Q: What does r2SCAN give for CaHfN2 in R-3m?
A: The ρ_calc is 7.89 g/cm^3, the E_hull (compound itself excluded from the hull) is -187 meV atom⁻¹ and the cohesive energy Ec is 6.35 eV atom⁻¹.

Q: What does r2SCAN give for clinopyroxene cobalt metagermanate?
A: The magnetic moment is 0.0 μB per atom.

Q: What does PBEsol give for ThNi5P2 in #71?
A: The theoretical bandgap energy is 0.0 eV.

Task: estimate the HSE06 result for Ga4SnSb2Te in #82.
Answer: magnetic moment 0.0 μB per atom

Q: What does r2SCAN give for MgAl10O16 in #8?
A: The ρ_calc is 3.64 g/cm^3, the E_hull (compound itself excluded from the hull) is 72 meV atom⁻¹ and the cohesive energy Ec is 6.30 eV atom⁻¹.

When Mn2SiS4 (Pnma) is measured, the volume is 20.00 Å³/atom (diffraction).
Task: estimate the r2SCAN result for Mn2SiS4 olivine.
Answer: cell volume per atom 20 Å³ per atom

Q: What does r2SCAN, harmonic give for Li5Zr3S8 in #166?
A: The lowest Γ-point optical phonon frequency (r2SCAN, negative if imaginary) is 85 cm-1, the highest Γ-point phonon frequency without LO-TO splitting (r2SCAN) is 356 cm-1, the ω_min at cell-doubling q-points (r2SCAN, negative if imaginary) is 53 cm-1, the wavenumber of the largest imaginary mode at the r²SCAN level (written as negative, 0 if absent) is 0 cm-1, the maximum phonon wavenumber at the r2SCAN level is 376 cm-1 and the ⟨ωph⟩ (r2SCAN) is 216 cm-1.

Q: What does r2SCAN+rVV10 give for a (10-1) slab of Ag4Hg3Sn2Se9 in #1?
A: The surface energy is 0.3 J m⁻².